DFT results

optB88-vdW predicts that BaPtCu [P-6m2] has a DOS near E<sub>F</sub> (about ±0.4 eV) of 0.443 states/eV per atom.
DFT (PBEsol) predicts that a slab model of the (10-10) surface of MgRh<sub>2</sub> (~13 Å thick, outermost Mg replaced by In) has an E<sub>vac</sub> − E<sub>F</sub> of 4.57 eV.
HSE06+D3 predicts that a 2D sheet of CeH2P2O6 [P-3m1, #164] (1 ML) has a cleavage energy E<sub>cl</sub> of 0.21 J/m2.
vdW-DF predicts that BaAu2AlSn [P4/nmm] has a DOS near E<sub>F</sub> (about ±0.4 eV) of 0.474 states/eV per atom.
PBEsol+U predicts that K<sub>6</sub>Fe<sub>2</sub>O<sub>5</sub> [Cm, No. 8] has a largest on-site spin moment of 3.487 μB.
r²SCAN+rVV10 gives Y2MnPt3Al4 [C222] a DOS near E<sub>F</sub> (about ±0.4 eV) of 0.582 states/eV per atom, a spin polarization P close to the Fermi level of -2.26 % and a largest on-site spin moment of 3.757 μB.
DFT (PBEsol) gives Cu<sub>Au</sub> in Ni<sub>3</sub>AuC [Pm-3m, No. 221] (1 in every 8 substituted) a ΔE<sub>sub</sub> of -0.12 eV.
HSE06 hybrid DFT predicts that a slab model of the (110) surface of ScZrPtPd (~9 Å thick, outermost Pd replaced by Cu) has a calculated E<sub>gap</sub> of 0.00 eV.
PET-OMat-S (machine-learned potential) predicts that Br<sub>Hg</sub><sup>×</sup> in Ag<sub>2</sub>HgBr<sub>4</sub> [I-42m, No. 121] (vs. pure elements, 35 atoms/cell) has a ΔE<sub>f</sub> of 1.48 eV.
DFT-LDA predicts that the (110) surface of YHOSe [P21/m] (12.5 Å film) has an E<sub>vac</sub> − E<sub>CBM</sub> of 2.28 eV.
SOGGA gives Zn<sub>Bi</sub><sup>×</sup> in ZnBi<sub>2</sub>O<sub>6</sub> [P-31m, No. 162] (vs. pure elements, 27 atoms/cell) (remark: doubtful: it includes the strain energy of another functional's geometry) a ΔE<sub>f</sub> of 3.30 eV.
r2SCAN meta-GGA predicts that ullmannite-type IrSbSe [P213] has a volume of 20.1 Å³/atom.
DFT (PBEsol) predicts that the (110) surface of LaCuO3 [Pbcm] (7.6 Å film) has an E<sub>vac</sub> − E<sub>CBM</sub> of 3.78 eV.
r2SCAN meta-GGA predicts that a neutral Cu interstitial in Ra2LaOsO6 [Fm-3m] (30-atom cell) (remark: not the ground state) has a net μ<sub>spin</sub> per cell of 8 μB and a largest on-site spin moment of 1.542 μB.
DFT-LDA gives LiVF<sub>4</sub> [Cmmm, No. 65] a net magnetization of 0.33 μ_B/atom.
DFT (PBEsol) predicts that K<sub>2</sub>NaIrCl<sub>6</sub> [I4/m, No. 87] has a calculated largest spacing between adjacent energy levels near the Fermi level of 1.685 eV and a calculated HOMO-LUMO gap of 1.685 eV.
PET-OMAD-S (machine-learned potential) predicts that Cd<sub>2</sub>Pt<sub>2</sub>SiGe [Pmc2<sub>1</sub>, No. 26] (remark: doubtful: it relaxed to a cell whose proportions differ from the given one's by over 8%) has a shear modulus (VRH average) of 29.69 GPa, an aggregate Young's modulus Y (VRH) of 82.56 GPa, a maximum phonon frequency at Γ (simulation cell) of 316.0 cm⁻¹, an excess enthalpy over a mechanical mixture of Pnma CdPtSi and Pnma CdPtGe of 0.116 meV atom⁻¹, a Poisson's ratio (Voigt–Reuss–Hill average) of 0.390 and a longitudinal acoustic velocity (polycrystalline average) of 3.759 km/s.
DFT-LDA predicts that Nb<sub>Au</sub> in purple gold (AuAl<sub>2</sub>) (1 in every 8 substituted) has a DOS near E<sub>F</sub> (about ±0.4 eV) of 0.309 states/eV per atom.
DFT (PBEsol) predicts that a (100)-oriented surface of Co<sub>2</sub>Pt<sub>4</sub>Ni<sub>3</sub> [C2/m, No. 12] (12.2 Å thick) has an E<sub>vac</sub> − E<sub>F</sub> of 5.31 eV.
DFT (PBEsol) gives Ag<sub>7</sub>Cu<sub>3</sub> [P4/mmm, No. 123] a volume of 15.1 Å³/atom.
r2SCAN meta-GGA gives the (11-20) surface of TlNiGaF6 [P312] (7.8 Å film) a surface energy σ of 0.54 J/m2.
r2SCAN meta-GGA gives a (11-20)-oriented surface of ZrTiPt<sub>2</sub>Si<sub>2</sub> [R3m, No. 160] (8.4 Å thick) a ⟨d<sub>NN</sub>⟩ of 2.487 Å, a separation of the film's two opposite outermost atomic planes of 6.629 Å and a smallest interatomic separation of 2.390 Å.
DFT (PBEsol) gives Cr<sub>Cu</sub> in chalcostibite CuSbS<sub>2</sub> [Pnma, No. 62] (1 in every 8 substituted) (remark: doubtful: the moment doesn't fit the electron count, so bands are partly filled on this k-mesh) a net μ<sub>spin</sub> per cell of 4.778 μB and a largest on-site spin moment of 3.311 μB.
DFT (PBEsol) predicts that Ti substituting for Y in Mg3Y3Rh2Zn [P31m] (1 in 9) has a DOS near E<sub>F</sub> (about ±0.4 eV) of 0.689 states/eV per atom.
HSE06 hybrid DFT gives a (100)-oriented surface of InP [P4<sub>2</sub>/mnm, No. 136] (10.8 Å thick) an ionization potential (IP) of 5.68 eV. As measured, InP (F-43m) has an ionisation energy of 5.65 eV ((100) face, cleaned and annealed surface, UV photoemission).
DD-RSH-CAM predicts that H<sub>i</sub><sup>×</sup> in RbScCr<sub>2</sub>O<sub>8</sub> [C2/m, No. 12] (48-atom host supercell) (remark: doubtful) has a calculated largest spacing between adjacent energy levels near the Fermi level of 5.280 eV.
DFT (PBEsol) gives TiTaNb [I4mm, No. 107] a heat of formation of 0.05 eV atom⁻¹.
HISS predicts that a (001)-oriented surface of LaVO<sub>4</sub> [I4<sub>1</sub>/a, No. 88] (5.9 Å thick) has a calculated E<sub>gap</sub> of 5.72 eV. Experimentally, bulk LaVO4 (monoclinic monazite, P21/c) has a band gap of 3.4 eV (powder, 300 K, diffuse reflectance).
HSE12s gives a sheet of Hf2TiSe6 an E<sub>vac</sub> − E<sub>CBM</sub> of 5.02 eV.
PBEsol+DMFT predicts that Ti<sub>Al</sub><sup>×</sup> in TiCu<sub>2</sub>Al [P6<sub>3</sub>/mmc, No. 194] (32-atom host supercell) has a maximum PM-phase persistent d-shell moment of 0.367 μB and a maximum equal-time d-shell moment of 1.688 μB.
WC gives the (110) surface of NbMoPt4 [Pmmm] (6.8 Å film) a DOS near E<sub>F</sub> (about ±0.2 eV) of 0.772 states/eV per atom.
r2SCAN meta-GGA gives a (100)-oriented surface of LuAu<sub>3</sub> [Pmmn, No. 59] (7.4 Å thick) (remark: doubtful) a DOS near E<sub>F</sub> (about ±0.2 eV) of 0.350 states/eV per atom.